Within optB86b-vdW, MgGa2As2S4 (P-3m1) is found to have a volumetric mass density of 3.69 g/cm³ and an energy relative to competing phases of 18 meV/atom.
Within DFT-r2SCAN, Rb2CdGeO4 (I-4) is found to have a V/N of 17.8 Å³ per atom.
Within a calculation of effective masses (r2SCAN on HSE06's structure, without spin-orbit coupling), LuAsO4 (I41/amd) is found to have an average hole effective mass of 3.40 m_0, an electron effective mass for density of states calculations of 0.43 m_0, a smallest principal value of the conduction-band effective mass tensor of 0.40 m_0, an electron effective mass in the heaviest direction of 0.46 m_0, a vertical energy gap from the conduction band edge to the next band up of 2.22 eV and a valence-band DOS effective mass of 8.50 m_0.
Within HSE06, on the structure from r2SCAN+rVV10, of the electrons alone, at long wavelengths, B2O3 (C2) is found to have a n (HSE06) of 1.478 and a Δn (HSE06) of 0.087. Experiment gives B2O3 (amorphous, vitreous) a refractive index of 1.463 (287.6 K). Experiment gives B2O3 (hexagonal, P3121) a size of the birefringence of 0.033.
Within r2SCAN+rVV10, K2InSb2 (C2/m) is found to have a heat of formation of -0.47 eV/atom.
LaTaO4 (C2/c) was studied in DFT-r2SCAN, where its bulk modulus K equals 137 GPa.
wurtzite MgS (P63mc) was studied in r2SCAN, quasi-harmonic to first order, where its r2SCAN-calculated average linear thermal expansivity at T = 300 K equals 5.3 10⁻⁶/K, its mean linear CTE (300–1000 K, r2SCAN) equals 6.4 10⁻⁶/K, its r2SCAN Grüneisen parameter γ at 300 K equals 0.59, its thermal pressure coefficient αK_T at 300 K calculated with r²SCAN equals 0.93 MPa/K, its αa (300 K, r2SCAN) equals 6.3 10⁻⁶/K and its linear thermal expansion coefficient along the b axis at 300 K (r2SCAN) equals 6.3 10⁻⁶/K. When MgS (cubic, Fm-3m) is measured, the linear thermal expansion coefficient is 14.6 10⁻⁶/K.
Within DFT-r2SCAN, CaZrF6 (C2/c) (spin polarization neglected) is found to have a heat of formation of -4.13 eV/atom.
lautite (CuAsS) (Pnma) was studied in LAK, where its calculated difference between the direct and fundamental band gaps (LAK) equals 0.32 eV.
Bi2Cd2S3I4 (P-3m1) was studied in r2SCAN+D4, where its electron effective mass for density of states calculations equals 0.44 m_0, its minimum energy separation to the next conduction band for states near the CBM equals 1.18 eV, its smallest principal value of the conduction-band effective mass tensor equals 0.17 m_0, its vertical energy gap from the conduction band edge to the next band up equals 1.42 eV, its valence-band DOS effective mass equals 4.69 m_0 and its smallest energy separation to the next band among states near the valence band maximum equals 0.00 eV.
Within DFT-r2SCAN, BaBeSiO4 (R3) is found to have a shear modulus μ of 22.3 GPa and a Young's modulus of 62 GPa.
Within r2SCAN+rVV10, Tc2O5F4 (P-1) is found to have a heat of formation of -1.78 eV/atom.
Within PBEsol, quasi-harmonic to first order, ErMg3 (Fm-3m) is found to have a PBEsol coefficient of linear thermal expansion (CLTE) at 300 K, averaged over the three axes of 18.9 10⁻⁶/K, an average Grüneisen parameter at 300 K (PBEsol) of 1.42 and an αV BT (300 K, PBEsol) of 2.37 MPa/K.
Ca2Ti3O8 (C2/m) (start: r²SCAN) was studied in G0W0@r2SCAN, where its min. Eg^dir (G0W0, r2SCAN start) equals 5.03 eV and its ΔEg (direct minus fundamental, G0W0 from r²SCAN) equals 0.19 eV.
Within r2SCAN+rVV10, RbK3Br4 (Pm-3m) is found to have a heat of formation of -1.97 eV/atom.
Li2CaMg2Tl5 (P4/mmm) (wavelength: 300, thickness: 10) was studied in DFT-PBEsol, where its smallest eigenvalue of the plasma frequency tensor equals 5.87 eV, its ratio of the second-largest to the largest principal plasma energy equals 1, its spectral reflectance at 300 nm equals 68 %, its plasmonic quality factor −ε1/ε2 at 300 nm equals 1.49, its lightness in CIE L*a*b* colour space equals 91 and its a* (CIE 1976 L*a*b*) equals 5.
Within DFT-r2SCAN, pyrite-type OsS2 (Pa-3) is found to have a V/N of 14.9 Å³ per atom. In the lab, OsS2 (Pa-3) shows a volume of 14.79 Å³/atom (diffraction).
Within r2SCAN+rVV10, KAg5Se (P-3) is found to have a maximum plasma frequency over all directions of 4.72 eV and a plasma frequency spread Δωp (max − min) of 1.58 eV.
Within r2SCAN+rVV10, KCu4S3 (P4/mmm) is found to have a volumetric mass density of 4.78 g/cm³, an energy relative to competing phases of -1 meV/atom, an E_coh per atom of 3.86 eV/atom and a density of states at the Fermi level of 0.41 per eV per atom. Measurements on it find a density of 4.565 g/cm³ (tetragonal, X-ray density).
BeICl (C2/m) was studied in r2SCAN+rVV10, where its magnetic moment equals 0.00 Bohr magnetons per atom.
Within DFT-r2SCAN, Au4Pb (I4/m) (element: Au) is found to have a mean screening shift of the Au 4f7/2 core level of 0.10 eV.
Heusler LiPd2Ga (Fm-3m) (wavelength: 633, thickness: 10) was studied in PBEsol, for the best-conducting or the mean polarisation (remark: above a zero of ε1 at 4.42 eV that is too damped to count), where its lowest plasmon energy for the electric field along the most conductive direction or averaged over directions equals 16.15 eV.
Ra2AsCl (R-3m) was studied in r2SCAN+rVV10, where its V/N equals 39.2 Å³ per atom.
Within r2SCAN+rVV10, from the Fermi surface, Ba2CaCu2AuO7 (Pmmm) is found to have a mean plasma energy ħω_p of 2.71 eV.
β-SnF2 (P212121) was studied in r2SCAN+rVV10, where its volumetric mass density equals 5.10 g/cm³, its energy relative to competing phases equals 8 meV/atom and its E_coh per atom equals 4.18 eV/atom. Measurements on SnF2 (C2/c) find a cohesive energy of 3.81 eV per atom (heats of formation). Measurements on SnF2 (monoclinic, C2/c) find a density of 4.85 g/cm³.
Bi12PoO20 (I23) was studied in DFT-r2SCAN, where its hole effective mass in the heaviest direction equals 22.6 m_0, its separation ΔE between the top valence band and the next lower band at the hole band edge equals 0.65 eV, its minimum energy separation to the next conduction band for states near the CBM equals 0.00 eV, its smallest energy separation to the next band among states near the valence band maximum equals 0.22 eV, its splitting between the spin-up and spin-down conduction band minima equals 0.00 eV and its energy separation between the VBM and the opposite-spin valence band edge equals 0.00 eV.
Within r2SCAN+U, elpasolite Rb2KCoF6 (spin polarization neglected) is found to have a volumetric mass density of 3.90 g/cm³.
hexagonal InGaO3 (P63/mmc) was studied in a calculation of effective masses (r2SCAN on HSE06's structure, without spin-orbit coupling), where its average hole effective mass equals 2.64 m_0, its electron effective mass for density of states calculations equals 0.23 m_0, its smallest principal value of the conduction-band effective mass tensor equals 0.22 m_0, its electron effective mass in the heaviest direction equals 0.23 m_0, its vertical energy gap from the conduction band edge to the next band up equals 2.34 eV and its valence-band DOS effective mass equals 7.90 m_0.
P4O9 (Pm) was studied in DFT-r2SCAN, where its calculated Eg (direct) equals 4.44 eV.
SnI2 (Pmmn) was studied in DFT-HSE06, where its calculated band gap Eg equals 1.76 eV. As measured, SnI2 (C2/m) has a band gap of 2.4 eV.
Si3O4NF (Cm) was studied in DFT-HSE06, where its calculated band gap Eg equals 7.04 eV.
Within time-dependent LDA, RhIr2 (I4/mmm) is found to have a main peak position of the TDDFT energy-loss function of 32.8 eV.